{"formula": "barium metaniobate", "sg": "C2/m", "expt.": "BaNb2O6 (C2221): band gap = 3.77 eV (powder, diffuse reflectance)", "xc": "HISS", "calculated VBM–CBM gap [eV]": 5.84}
{"formula": "AlSiO3", "sg": "P-31m", "case": "(10-10) surface, 12.3 Å film", "xc": "HSE06 hybrid DFT", "calculated VBM–CBM gap [eV]": 5.09}
{"formula": "intermetallic Mg2Y3In", "sg": "P-3m1", "xc": "DFT-LDA", "density of states within about 0.4 eV of the Fermi energy [states/eV per atom]": 0.874}
{"formula": "Si8CGe7", "sg": "Pm", "case": "Al substituting for Si (site 3 of 8), 1 in 16", "xc": "HISS", "density of states within about 0.4 eV of the Fermi energy [states/eV per atom]": 0.108}
{"formula": "CuMoO4", "sg": "C2/c", "xc": "DFT (PBEsol)", "remark": "doubtful", "density of states within about 0.4 eV of the Fermi energy [states/eV per atom]": 0.211}
{"formula": "MgZn2O3", "sg": "P-3m1", "case": "(11-20) surface, 9.0 Å film", "xc": "HSE12", "EA [eV]": 3.31}
{"formula": "SrPd2Sb2", "sg": "P4/nmm", "case": "(100) surface, 9.3 Å film", "expt.": "bulk SrPd2Sb2 (CaBe2Ge2 type, P4/nmm): band gap = 0 eV (a metal, no gap)", "xc": "HSE06 hybrid DFT", "calculated VBM–CBM gap [eV]": 0.00}
{"formula": "zircon-type yttrium vanadate", "case": "Ge at the O position (Ge_{O}), substitution level 1/24", "xc": "r2SCAN meta-GGA", "calculated HOMO-LUMO gap [eV]": 0.324}
{"formula": "magnesium vanadium oxide MgVO3", "sg": "Cmcm", "xc": "AK13", "maximum atom-resolved spin moment [μB]": 1.096}
{"formula": "aluminum bismuth oxide AlBiO4", "sg": "Cmmm", "case": "(100) surface, film thickness 13.0 Å", "xc": "r2SCAN meta-GGA", "vacuum work function [eV]": 7.35}
{"formula": "ZrSn3S5BrTe2", "sg": "Cm", "case": "close pair", "xc": "HSE06 hybrid DFT", "remark": "doubtful: it includes the strain energy of another functional's geometry", "pair binding energy (negative = bound) [eV]": -0.110}
{"formula": "sodium lead manganese chloride Na2PbMnCl6", "sg": "R3", "xc": "PBEsol+DMFT", "max. long-lived d moment (PM state) [μB]": 4.870, "maximum short-time (τ = 0) d-shell moment [μB]": 4.884}